Simulation summary

* CrTaO4 (P2/c): r²SCAN+U modulus of rigidity (G) 101 GPa, Young's modulus 262 GPa; vs measured: CrTaO4 (alloy, P42/mnm): shear modulus 107 GPa, Young's modulus 268 GPa
* HfNb6Mo5 (P4/mmm): PBEsol modulus of rigidity (G) 65 GPa, Young's modulus 176 GPa
* CuCoSe2S2 (P21/c): r²SCAN modulus of rigidity (G) 49 GPa, Young's modulus 125 GPa
* ZrSn3O8 (Immm): r²SCAN modulus of rigidity (G) 96 GPa, Young's modulus 250 GPa
* Ba10HgPtV6O24 (P3): r²SCAN+U modulus of rigidity (G) 25 GPa, Young's modulus 65 GPa
* NbGe2 (Pnma): r²SCAN modulus of rigidity (G) 91 GPa, Young's modulus 225 GPa
* PbSn2O6 (P42/mnm): r²SCAN modulus of rigidity (G) 81 GPa, Young's modulus 211 GPa
* NaCl-type ZrAs: r²SCAN modulus of rigidity (G) 68 GPa, Young's modulus 172 GPa
* Li3MgHf8Zr4N16 (C2/m): r²SCAN modulus of rigidity (G) 185 GPa, Young's modulus 446 GPa
* Hg2GeTe4 (Pc): r²SCAN+rVV10 modulus of rigidity (G) 16 GPa, Young's modulus 40 GPa
* FeSnSb (P4/mbm): r²SCAN modulus of rigidity (G) 36 GPa, Young's modulus 93 GPa
* VRuB2 (Pmc21): r²SCAN modulus of rigidity (G) 142 GPa, Young's modulus 364 GPa
* ScTi2B4C (P63/mmc): r²SCAN modulus of rigidity (G) 227 GPa, Young's modulus 512 GPa
* 3C-GeC: r²SCAN modulus of rigidity (G) 162 GPa, Young's modulus 378 GPa
* rock-salt InTe: r²SCAN modulus of rigidity (G) 14 GPa, Young's modulus 39 GPa
* Au2Bi3 (P63/mmc): r²SCAN+rVV10 modulus of rigidity (G) 9 GPa, Young's modulus 26 GPa